With HSEsol, we obtain for Bi3O6Sc (space group No. 148) a formation energy of -1.8 eV per atom.

As measured, SiC (F-43m) has an electronic permittivity of 6.52 (3C, index squared extrapolated to zero photon energy, refractive index extrapolation). With r2SCAN, we obtain for 3C-SiC (space group F-43m) an electronic permittivity by r2SCAN of 6.52.

With PBEsol, we obtain for Pd9Sb2Zn (space group No. 123) a magnetic moment of 0.0 μB per atom.

Calculations on CdNbOF5·4H2O (space group No. 4) with r²SCAN+U+rVV10 yield a shear modulus of 13 GPa and a Young's modulus of 33 GPa.

In the lab, CdP2 (Pna21) shows a volume of 23.07 Å³/atom (diffraction). With r2SCAN, we obtain for alpha-CdP2 a volume of 23 Å³ per atom.

Calculations on H4La2Se (space group No. 166) with a fit to the RPA's screening (on r²SCAN's bands) yield an inverse range of the screening of 1.29 Å⁻¹.

With r2SCAN, we obtain for Tb3Be2Ge4 (space group C2/m) (remark: 4f moments left out) a magnetic moment of 0.0 μB per atom.

Calculations on the (100) surface of InAlN2 (space group Pmc21) with r2SCAN yield a surface energy of 1.9 J/m².

Calculations on a (331)-oriented surface of In2Mn2O7 (space group No. 227) with r2SCAN (remark: may be polar) yield a surface energy of 1.6 J/m².

Calculations on O7Pt2Tl2 pyrochlore with r2SCAN yield a magnetic moment of 0.0 μB per atom.

With r2SCAN, we obtain for Lu16NbO64V15 (space group No. 119) a density of 6.31 g/cm³, an energy above competing phases of 9 meV/atom and a cohesive energy of 6.66 eV/atom.

With HSE06, we obtain for ilmenite BiNaO3 a computed least direct gap of 2.74 eV.

Calculations on Ca3Mg7Ag4 (space group C2/m) with r2SCAN yield a formation energy of -0.2 eV per atom.

Calculations on In6PdSr (space group No. 123) with r2SCAN yield a volume of 26 Å³ per atom.

With r2SCAN, we obtain for the (100) surface of Gd2Pd2In (space group P4/mbm) a work function of 3.8 eV.

With r²SCAN+rVV10, we obtain for Au2Ba3Cu (space group No. 62) a magnetic moment of 0.0 μB per atom.

Calculations on a (210)-oriented surface of La2O5Ti (space group No. 62) with HSE06, as a correction to r²SCAN yield an electron affinity by HSE06 of 1.48 eV and an ionisation energy by HSE06 of 6.68 eV.

With RPBE, we obtain for a (011)-oriented surface of Mo4N3 (space group No. 44) an adsorption energy of O by RPBE of -1.78 eV.

With r²SCAN+rVV10, we obtain for Ir2O6Sn (space group No. 162) a density of 9.97 g/cm³, an energy above competing phases of 194 meV/atom and a cohesive energy of 5.09 eV/atom.

With r2SCAN, we obtain for L12 Fe3Ga (space group Pm-3m) a shear modulus of 60 GPa and a Young's modulus of 161 GPa.

With the study of a defect (r²SCAN, against HSE06's band edges, with one trapped carrier's self-interaction removed), we obtain for interstitial Mg in Zr5Ti7O24 (space group Pc) a defect's formation energy in mid-gap, under the growth that favours it of -0.88 eV and an interstitial's formation energy in mid-gap, from its element of -3.16 eV.

With r2SCAN, we obtain for Cs12F28Ir3Rh (space group No. 71) a volume of 21 Å³ per atom.

In experiments on O4Sr2Ti (I4/mmm), the electronic permittivity is 4.5 (powder, infrared reflectivity fit). With r2SCAN, we obtain for K2NiF4-type O4Sr2Ti an electronic permittivity of 4.55, a lowest optical vibration at Γ of 117 cm⁻¹ and a highest vibration at Γ, with the longitudinal shift of 727 cm⁻¹.

With r2SCAN, we obtain for the (010) surface of NaAgGe (space group Pnma) (remark: on (010), next to Ag, Ge and Na) an energy of H2's fragments side by side in r2SCAN of -0.08 eV.

With r2SCAN, we obtain for InNb3O9 (space group P21) a computed least direct gap of 3.40 eV.

Calculations on a (0001)-oriented surface of PdRb6Si2 (space group No. 166) with r2SCAN yield a surface energy of 0.1 J/m².

Calculations on CuCrP2Se6 (space group P21/c) with r²SCAN+rVV10 yield a formation energy of -0.3 eV per atom.

Calculations on CoIn5Y (space group No. 123) with r2SCAN yield a bulk modulus of 77 GPa.

Calculations on MgNSc2 (space group No. 166) with r2SCAN yield a shear modulus of 56 GPa and a Young's modulus of 136 GPa.

Calculations on Na2PtSe2 (space group No. 36) with the study of doping limits (r²SCAN, against HSE06's band edges) yield a n-type doping limit below the conduction-band bottom of 0.247 eV and a p-type doping limit above the valence-band top of -0.58 eV.

With r²SCAN+rVV10, we obtain for HfSeI (space group P42/mmc) a density of 7.83 g/cm³, an energy above competing phases of 17 meV/atom, a cohesive energy of 4.87 eV/atom and a states at Fermi level of 0.40 per eV per atom.

Calculations on CdGe4MgY4 (space group No. 127) with r2SCAN yield a magnetic moment of 0.0 μB per atom.